Zr4Ru2NiGa in R-3m, +0.8% uniaxial strain along [0001]
functional: r2SCAN meta-GGA
a-axis lattice constant: 4.616 Å
c-axis lattice parameter: 22.86 Å
ρ_calc: 8.213 g/cm3
average nearest-neighbour interatomic distance: 2.790 Å
smallest first-neighbour distance of gallium: 2.864 Å
distance from Ga to its farthest first-shell neighbor: 3.266 Å

URh2Si2 in Fmmm
functional: DFT (PBEsol)
a-axis lattice constant: 5.611 Å
b-axis length: 5.615 Å
c-axis lattice parameter: 9.983 Å
ρ_calc: 10.56 g/cm3
average nearest-neighbour interatomic distance: 2.493 Å
smallest first-neighbour distance of silicon: 2.323 Å

21R-silicon carbide
functional: DFT (PBEsol)
a-axis lattice constant: 3.081 Å
c-axis lattice parameter: 52.89 Å
ρ_calc: 3.216 g/cm3
average nearest-neighbour interatomic distance: 1.886 Å
smallest first-neighbour distance of silicon: 1.885 Å
distance from Si to its farthest first-shell neighbor: 1.894 Å
experiment: a = 3.08, c = 52.89 Å (21R); SiC (alpha, wurtzite, P63mc): density 3.21 g/cm³ (300 K)

orthorhombic silver thioarsenate (Ag₃AsS₄) in Pmn2₁
functional: r2SCAN meta-GGA
a-axis lattice constant: 7.809 Å
b-axis length: 6.982 Å
c-axis lattice parameter: 6.606 Å
ρ_calc: 4.857 g/cm3
average nearest-neighbour interatomic distance: 2.317 Å
experiment: a = 7.801, b = 6.973, c = 6.567 Å (diffraction, on the paper's own axes)

Rh3Co2 in Cmmm
functional: DFT (PBEsol)
a-axis lattice constant: 3.900 Å
b-axis length: 12.27 Å
c-axis lattice parameter: 2.604 Å
ρ_calc: 11.37 g/cm3
average nearest-neighbour interatomic distance: 2.443 Å

rhombohedral Ge₃Bi₂Te₆ in R3m, ε_[112̄0] = -0.75%, uniaxial
functional: r2SCAN+rVV10
a-axis lattice constant: 4.241 Å
c-axis lattice parameter: 64.86 Å
ρ_calc: 6.948 g/cm3
average nearest-neighbour interatomic distance: 2.930 Å
smallest first-neighbour distance of bismuth: 3.037 Å
distance from Bi to its farthest first-shell neighbor: 3.250 Å
experiment: unstrained Ge3Bi2Te6 (R3m): density 7.15 g/cm³ (directly measured density); unstrained Ge3Bi2Te6 (R3m): a = 4.273 Å (powder X-ray diffraction)

monoclinic Ag₂ZnSi₂ in C2/m
functional: r2SCAN meta-GGA
a-axis lattice constant: 5.500 Å
b-axis length: 7.120 Å
c-axis lattice parameter: 4.713 Å
ρ_calc: 6.249 g/cm3
average nearest-neighbour interatomic distance: 2.473 Å
conventional unit-cell parameter β: 103.8 °

B2S2O9 in C2, at 3 GPa
functional: HSE06+D3
a-axis lattice constant: 7.734 Å
b-axis length: 4.117 Å
c-axis lattice parameter: 8.192 Å
ρ_calc: 2.938 g/cm3
average nearest-neighbour interatomic distance: 1.431 Å
smallest first-neighbour distance of sulfur: 1.388 Å
experiment: B2S2O9 (C2): a = 7.76, b = 4.166, c = 8.613 Å (quoted from Logemann and Wickleder, on the paper's own axes)

tetragonal KAlTe₂ in P4₂/m, (001)-plane biaxial strain: +3%
functional: HSE06 hybrid DFT
a-axis lattice constant: 8.149 Å
c-axis lattice parameter: 6.330 Å
ρ_calc: 2.538 g/cm3
average nearest-neighbour interatomic distance: 2.852 Å
smallest first-neighbour distance of potassium: 3.539 Å
distance from K to its farthest first-shell neighbor: 4.371 Å

In2Ge in Fm-3m
functional: r2SCAN meta-GGA
a-axis lattice constant: 6.828 Å
ρ_calc: 6.306 g/cm3
average nearest-neighbour interatomic distance: 2.957 Å

orthorhombic Co₃Ga in Cmcm
functional: DFT (PBEsol)
remark: doubtful
a-axis lattice constant: 6.468 Å

Zr3Pt2NiGe3 in P3m1, +0.5% biaxial strain in the (11-20) plane
functional: HSE06 hybrid DFT
a-axis lattice constant: 4.296 Å
c-axis lattice parameter: 10.54 Å
ρ_calc: 9.311 g/cm3
average nearest-neighbour interatomic distance: 2.588 Å
smallest first-neighbour distance of platinum: 2.631 Å
distance from Pt to its farthest first-shell neighbor: 2.697 Å

monoclinic YScN₂ in C2/m, ε_[010] = -3%, uniaxial
functional: r2SCAN meta-GGA
a-axis lattice constant: 5.807 Å
b-axis length: 9.718 Å
c-axis lattice parameter: 5.790 Å
ρ_calc: 5.226 g/cm3
average nearest-neighbour interatomic distance: 2.293 Å
smallest first-neighbour distance of yttrium: 2.320 Å

trigonal In₂TeSe in P3m1
functional: HSE06+D3
a-axis lattice constant: 4.178 Å
c-axis lattice parameter: 35.05 Å
ρ_calc: 5.467 g/cm3
average nearest-neighbour interatomic distance: 2.738 Å

rhombohedral Sr₂SbTaO₆ in R3̄, pressurized to 6 GPa
functional: r2SCAN meta-GGA
a-axis lattice constant: 5.887 Å
c-axis lattice parameter: 13.80 Å
ρ_calc: 6.901 g/cm3
average nearest-neighbour interatomic distance: 2.104 Å
⟨dNN⟩ (Sr site, 9-fold coordination): 2.756 Å

Cu2SiSe4 in I-42m, +2.4% biaxial strain in the (110) plane
functional: r2SCAN meta-GGA
a-axis lattice constant: 5.433 Å
c-axis lattice parameter: 10.70 Å
ρ_calc: 4.958 g/cm3
average nearest-neighbour interatomic distance: 2.319 Å
smallest first-neighbour distance of silicon: 2.289 Å
distance from Si to its farthest first-shell neighbor: 2.305 Å

BaB2O4 in R3c, +2% uniaxial strain along [0001]
functional: r2SCAN meta-GGA
a-axis lattice constant: 12.54 Å
c-axis lattice parameter: 12.96 Å
ρ_calc: 3.779 g/cm3
average nearest-neighbour interatomic distance: 1.532 Å
smallest first-neighbour distance of oxygen: 1.318 Å
distance from O to its farthest first-shell neighbor: 1.415 Å
experiment: unstrained BaB2O4 (R3c): a = 12.581, c = 12.795 Å (323 K, diffraction); unstrained BaB2O4 (β, R3c): density 3.849 g/cm³

tetragonal BaMgCu in P4/nmm
functional: r2SCAN meta-GGA
a-axis lattice constant: 4.354 Å
c-axis lattice parameter: 9.607 Å
ρ_calc: 4.107 g/cm3
average nearest-neighbour interatomic distance: 2.949 Å
smallest first-neighbour distance of magnesium: 2.729 Å
distance from Mg to its farthest first-shell neighbor: 3.078 Å

monoclinic Hf₅Zr₃N₈ in P2/m
functional: r2SCAN meta-GGA
a-axis lattice constant: 5.574 Å
b-axis length: 3.206 Å
c-axis lattice parameter: 10.65 Å
ρ_calc: 11.33 g/cm3
average nearest-neighbour interatomic distance: 2.248 Å
conventional unit-cell parameter β: 100.2 °

C14H10 in P21, at 6 GPa
functional: r2SCAN+D3(BJ)
a-axis lattice constant: 7.548 Å
b-axis length: 5.458 Å
c-axis lattice parameter: 8.761 Å
ρ_calc: 1.645 g/cm3
average nearest-neighbour interatomic distance: 1.131 Å
smallest first-neighbour distance of carbon: 1.073 Å
experiment: C14H10 (P21): a = 8.474, b = 6.172, c = 9.48 Å (299 K, X-ray diffraction, on the paper's own axes)

tetragonal dinickel germanide (Ni₂Ge) in P4/nmm
functional: r2SCAN meta-GGA
a-axis lattice constant: 3.490 Å
c-axis lattice parameter: 5.962 Å
ρ_calc: 8.692 g/cm3
average nearest-neighbour interatomic distance: 2.318 Å
smallest first-neighbour distance of nickel: 2.298 Å
distance from Ni to its farthest first-shell neighbor: 2.714 Å

tetragonal MnAu₅Ag₂ in I4/mmm
functional: DFT (PBEsol)
a-axis lattice constant: 4.031 Å
c-axis lattice parameter: 16.28 Å
ρ_calc: 15.77 g/cm3
average nearest-neighbour interatomic distance: 2.839 Å

ramsdellite titanium dioxide, (100)-plane biaxial strain: +1%
functional: HSE06 hybrid DFT
a-axis lattice constant: 9.354 Å
b-axis length: 2.984 Å
c-axis lattice parameter: 4.942 Å
ρ_calc: 3.846 g/cm3
average nearest-neighbour interatomic distance: 1.886 Å
smallest first-neighbour distance of oxygen: 1.877 Å
experiment: TiO2 (Pnma): a = 9.459, b = 2.958, c = 4.902 Å (diffraction, on the paper's own axes); unstrained TiO2 (TiO2-R (ramsdellite), Pnma): density 3.87 g/cm³

monoclinic Al₄PAsSb₂ in Cm, ε_[001] = -1.5%, uniaxial
functional: HSE06 hybrid DFT
a-axis lattice constant: 13.77 Å
b-axis length: 4.167 Å
c-axis lattice parameter: 7.088 Å
ρ_calc: 3.795 g/cm3
average nearest-neighbour interatomic distance: 2.463 Å
smallest first-neighbour distance of arsenic: 2.434 Å